Computed values

| formula | symmetry | system | method | remark | volume per atom [A^3/atom] | observed |
|---|---|---|---|---|---|---|
| WSSe | P-3m1 | +2.4% biaxial strain in the (0001) plane | GFN1-xTB (tight binding) | - | 18.7 | - |
| Ti₃WIrCu₅ | Amm2 | at 8 gigapascals | BLYP | - | 14.0 | - |
| MnFeNi₂ | Pmmm | (001) in-plane biaxial strain of -2.4% | MEAM (force field) | - | 11.3 | - |
| TaW₅ | P2/m | - | PET-MAD-S 1.6 (machine-learned potential) | - | 16.2 | - |
| Al₂B₂N₃P | Cm | - | GGA-PBE | - | 9.9 | - |
| Na2Si2O5 | Ccc2 | +1% biaxial strain in the (001) plane | r²SCAN | - | 13.9 | unstrained Na2Si2O5 (P21/c): volume 12.80 Å³/atom (diffraction) |
| rock-salt zinc monoxide | - | (001) in-plane biaxial strain of -0.5% | rigid-ion Morse (force field) | - | 9.0 | unstrained ZnO (P63mc): volume 11.90 Å³/atom (293 K, diffraction) |
| In₃GaTe₄ | I422 | (001) in-plane biaxial strain of +2% | DFT-LDA | - | 29.4 | - |
| antiperovskite Ti₃TlC | - | - | rSCAN | - | 15.2 | - |
| Sr₂WMoO₆ | Fm3̄m | - | GGA-PBEsol | doubtful | 12.4 | - |
| Sn2GeSi | Cm | - | PET-OMat-S (machine-learned potential) | - | 28.9 | - |
| Se | P3121 | - | PBE+D3(BJ)+SOC | - | 25.0 | volume 26.10 Å³/atom (diffraction) |